Task: estimate the r²SCAN result for Fe₂MoO₆ in R3m.
Answer: largest atomic moment 3.67 μB, magnetisation 0.00 T and lead of parallel spins over the best other order -280 meV per magnetic atom

Q: What does r²SCAN give for CaLa₃Mg₅ in P6̄m2 (remark: the magnetic order is undecided)?
A: The largest atomic moment is 0.47 μB, the magnetisation is 0.02 T, the size of the spin polarisation at Fermi level is 3 % and the lead of parallel spins over the best other order is 0.0 meV per magnetic atom.

Task: estimate the r²SCAN result for Mn₂VGa in Fm3̄m.
Answer: largest atomic moment 3.38 μB, magnetisation 0.93 T and size of the spin polarisation at Fermi level 5 %
As measured, Mn2VGa (Fm-3m) has an ordered moment of -1.28 μB (for Mn, 295 K, neutron diffraction at room temperature) and a saturation moment per atom of 0.415 μB (L2_1).

Q: What does r2SCAN+U give for MnFeF5 in C2/c?
A: The largest atomic moment is 4.14 μB and the lead of parallel spins over the best other order is -86 meV per magnetic atom.

Task: estimate the r²SCAN result for Ti₂CrSn₄ in Cccm.
Answer: largest atomic moment 3.33 μB, magnetisation 0.00 T, size of the spin polarisation at Fermi level 0.00 % and lead of parallel spins over the best other order -15 meV per magnetic atom

Task: estimate the r2SCAN+U result for nickel tungsten oxide in I4₁md (remark: the magnetic order is undecided).
Answer: largest atomic moment 1.69 μB, magnetisation 0.36 T and lead of parallel spins over the best other order 0.0 meV per magnetic atom
In experiments on NiWO4 (P2/c), the ordered moment is 2.25 μB (single crystal, for Ni, single-crystal neutron diffraction).

Task: estimate the r²SCAN result for iron monosulfide in Fmmm.
Answer: largest atomic moment 3.10 μB, magnetisation 0.00 T and lead of parallel spins over the best other order -258 meV per magnetic atom
As measured, FeS (hexagonal) has an ordered moment of 4 μB (for Fe, neutron diffraction).

Task: estimate the r²SCAN result for Li₂MnGe in I4/mmm.
Answer: largest atomic moment 4.25 μB, magnetisation 0.00 T, size of the spin polarisation at Fermi level 0.00 % and lead of parallel spins over the best other order -23 meV per magnetic atom

Task: estimate the PBEsol result for FeBeB2 in Amm2 (remark: the magnetic order is undecided).
Answer: largest atomic moment 0.24 μB, magnetisation 0.00 T, size of the spin polarisation at Fermi level 0.00 % and lead of parallel spins over the best other order -1 meV per magnetic atom

Task: estimate the r²SCAN result for BaYZrPdAu in Cmcm.
Answer: largest atomic moment 0.24 μB, magnetisation 0.00 T, size of the spin polarisation at Fermi level 0.00 % and lead of parallel spins over the best other order -20 meV per magnetic atom

Q: What does r2SCAN+U+rVV10 give for FeScW₂O₆F₆ in R3?
A: The largest atomic moment is 4.05 μB, the magnetisation is 0.00 T and the lead of parallel spins over the best other order is -7 meV per magnetic atom.

Task: estimate the r2SCAN+D4 result for molybdenum(IV) sulfide in I4̄2d.
Answer: largest atomic moment 0.76 μB, magnetisation 0.00 T, size of the spin polarisation at Fermi level 0.00 % and lead of parallel spins over the best other order -16 meV per magnetic atom

Task: estimate the r2SCAN+U result for nickel(III) oxyhydroxide in Cm.
Answer: largest atomic moment 1.01 μB, magnetisation 0.35 T and lead of parallel spins over the best other order 9.5 meV per magnetic atom

Q: What does HSE06 give for NaMoO₂ in C2/m?
A: The largest atomic moment is 0.98 μB and the magnetisation is 0.00 T.

Q: What does r²SCAN give for Sr₇V₈O₂₄ in Pm3̄m?
A: The largest atomic moment is 0.52 μB, the magnetisation is 0.00 T and the lead of parallel spins over the best other order is -19 meV per magnetic atom.

Q: What does r2SCAN+U give for Mg₂CoSe₃ in Cmc2₁?
A: The largest atomic moment is 2.55 μB, the magnetisation is 0.00 T and the lead of parallel spins over the best other order is -19 meV per magnetic atom.

Q: What does r2SCAN+U give for BaMgVF₆ in P2/m?
A: The largest atomic moment is 2.17 μB, the magnetisation is 0.00 T and the lead of parallel spins over the best other order is -67 meV per magnetic atom.

Q: What does r2SCAN+rVV10 give for HgNbSe₃ in P1 (remark: the magnetic order is undecided)?
A: The largest atomic moment is 0.55 μB, the magnetisation is 0.08 T, the size of the spin polarisation at Fermi level is 54 % and the lead of parallel spins over the best other order is 3 meV per magnetic atom.

Task: estimate the r²SCAN result for Pd₂VGe in P6₃/mmc.
Answer: largest atomic moment 2.28 μB, magnetisation 0.00 T, size of the spin polarisation at Fermi level 0.00 % and lead of parallel spins over the best other order -101 meV per magnetic atom

Q: What does r²SCAN give for ScRe₃Fe₈Be₄ in Pm3̄m?
A: The largest atomic moment is 2.34 μB, the magnetisation is 0.00 T, the size of the spin polarisation at Fermi level is 0.00 % and the lead of parallel spins over the best other order is -122 meV per magnetic atom.

Q: What does r2SCANh give for Li₁₇Mg₅Mn₄N₁₆ in P1 (remark: the magnetic order is undecided)?
A: The largest atomic moment is 1.58 μB, the magnetisation is 0.19 T and the lead of parallel spins over the best other order is 3 meV per magnetic atom.

Q: What does r²SCAN give for Hf2Co3Al in P-3m1?
A: The largest atomic moment is 1.22 μB, the magnetisation is 0.27 T, the size of the spin polarisation at Fermi level is 99 % and the lead of parallel spins over the best other order is 12 meV per magnetic atom.

Task: estimate the HSE06 result for MnTcO3 in R3c.
Answer: largest atomic moment 4.13 μB, magnetisation 0.00 T and lead of parallel spins over the best other order -146 meV per magnetic atom

Task: estimate the r²SCAN result for C15 CaNi2 in Fd-3m (remark: the magnetic order is undecided).
Answer: largest atomic moment 0.25 μB, magnetisation 0.10 T, size of the spin polarisation at Fermi level 16 % and lead of parallel spins over the best other order 3 meV per magnetic atom

Task: estimate the PBEsol result for NiPd₂Cd in P4/mmm.
Answer: largest atomic moment 0.61 μB, magnetisation 0.17 T, size of the spin polarisation at Fermi level 60 % and lead of parallel spins over the best other order 18 meV per magnetic atom

Task: estimate the r²SCAN result for VMn2 in P-3m1.
Answer: largest atomic moment 3.43 μB, magnetisation 0.26 T and size of the spin polarisation at Fermi level 33 %

Q: What does r2SCAN+rVV10 give for Ti₅As₂ in C2/m (remark: the magnetic order is undecided)?
A: The largest atomic moment is 0.82 μB, the magnetisation is 0.00 T, the size of the spin polarisation at Fermi level is 0.00 % and the lead of parallel spins over the best other order is -1 meV per magnetic atom.

Q: What does r2SCAN+rVV10 give for Mn2HgSn in C2/m?
A: The largest atomic moment is 4.11 μB, the magnetisation is 0.00 T, the size of the spin polarisation at Fermi level is 0.00 % and the lead of parallel spins over the best other order is -78 meV per magnetic atom.

Q: What does r²SCAN give for Ba₃ScInN₄ in P1̄?
A: The largest atomic moment is 0.23 μB, the magnetisation is 0.01 T and the size of the spin polarisation at Fermi level is 0.00 %.

Q: What does r²SCAN give for CuAl₃O₆ in R3̄?
A: The largest atomic moment is 0.90 μB, the magnetisation is 0.00 T and the lead of parallel spins over the best other order is -126 meV per magnetic atom.

Task: estimate the r²SCAN result for Ca₂NiAg in P4/mmm (remark: the magnetic order is undecided).
Answer: largest atomic moment 0.42 μB, magnetisation 0.00 T, size of the spin polarisation at Fermi level 0.00 % and lead of parallel spins over the best other order -2 meV per magnetic atom

Task: estimate the r²SCAN result for VN in R-3m.
Answer: largest atomic moment 1.09 μB, magnetisation 0.00 T, size of the spin polarisation at Fermi level 0.00 % and lead of parallel spins over the best other order -83 meV per magnetic atom